Crystal; Space group; Case; Functional; Remark; Result; experiment
wurtzite BeTe; -; -; DFT-r2SCAN; -; volume per atom 23 Å³/atom; -
InGa₅As₃Bi₃; P3m1; -; PET-OMat-S+D3(BJ) (machine-learned potential); without LO-TO splitting; ω_max(Γ) 241 cm^-1; -
hcp Pd; P6₃/mmc; -; MACE-MPA-0 (machine-learned potential); -; volume per atom 16 Å³/atom; Pd (Fm-3m): volume = 14.71 Å³/atom (diffraction)
HfSnS₄; P3m1; +2% biaxial strain in the (0001) plane, other dimensions held; DFT-r2SCAN; -; calculated electronic band gap 1.3 eV; -
HfZrTiSiO8; P2; +1% biaxial strain in the (100) plane; DFT (LDA); -; volume per atom 12 Å³/atom; -
AsSbSTe2; -; sheet, +1% biaxial strain in its plane; PBE0@PBE; -; calculated minimum direct band gap 1.829 eV; -
MnFe3Ni3Co; Pmm2; at 9 GPa; revPBE; -; net magnetic moment μ 1.6 Bohr magnetons per atom; -
WMo₃S₈; Pmm2; -2.4% biaxial strain in the (010) plane; GFN1-xTB (tight binding); doubtful: it relaxed to a cell whose proportions differ from the given one's by over 8%; conduction-band effective mass 1.61 m0; -
Cu₂GaAlO₄; P-3m1; -; r2SCAN+rVV10; -; minimum optical phonon frequency ω_min at the Γ point (imaginary modes negative) 62.04 cm^-1; -
TiMo₂S₆; -; two-dimensional (2D) nanosheet; DFT-PBEsol; -; N(E) within ~0.2 eV of EF 0.225 states/eV per atom; -
Cs₂FI; P4/mbm; -; SevenNet-0 (machine-learned potential); -; minimum optical phonon frequency ω_min at the Γ point (imaginary modes negative) 13.03 cm^-1; -
BaSnO₂S; P4/mmm; at 2.5 GPa; DFT-PBE; -; Fermi-level density of states 0.127 states/eV per atom; -
AlOCl; Pmmn; +2% uniaxial strain along [100]; PBE+D3(BJ); -; minimum optical phonon frequency ω_min at the Γ point (imaginary modes negative) 120.6 cm^-1; -
CsCu4S3; P4/mmm; -; DFT-PBEsol; -; volume per atom 18 Å³/atom; -
Cd₂SSe; P3m1; +1% uniaxial strain along [11-20]; DFT-PBEsol; -; conduction-band effective mass 0.08 m0; -
Al₂TaNbO₈; Cm; -; SCAN; -; calculated electronic band gap 4.1 eV; -
ScAl3N4; Pm-3m; -; rSCAN; -; conduction-band effective mass 0.40 m0; -
TlGaS₂; P3m1; -; r2SCAN+D3(BJ); -; formation energy per atom -0.5 eV atom⁻¹; -
NaBiSeTe; R3m; -; DFT-PBEsol; -; minimum optical phonon frequency ω_min at the Γ point (imaginary modes negative) 76.07 cm^-1; -
SrAl2ZrO6; R32; at 4.5 GPa; DFT-PBEsol; -; "unit cell dimension a 5.227 angstrom; c 12.62 angstrom; mass density 5.485 g/cc; mean nearest-neighbour (NN) spacing 1.943 angstrom; average distance from the Sr site to its 3 nearest neighbors 2.349 angstrom"; -
Cd5S4Se; R3m; -0.8% biaxial strain in the (10-10) plane; DFT-PBEsol; -; "c 50.58 angstrom; mass density 5.053 g/cc; mean nearest-neighbour (NN) spacing 2.528 angstrom; shortest Se–neighbor distance in the first coordination shell 2.596 angstrom; d_max from Se to its first coordination shell 2.624 angstrom; perpendicular strain ε⊥ along the (10-10) normal 0.901 %"; -
TiIr₂PtSi₄; Pm; -; DFT-r2SCAN; -; volume per atom 15 Å³/atom; -
Mg₂SnGeO₆; R3; +2% biaxial strain in the (11-20) plane, other dimensions held; HSE06@PBE; -; calculated minimum direct band gap 3.498 eV; -
chalcopyrite CuAlTe₂; -; +1.2% uniaxial strain along [110]; DFT-PBEsol; -; "E(ε) − E(0) 0.769 meV atom⁻¹; uniaxial stress (+ tensile, − compressive) 0.771 GPa"; -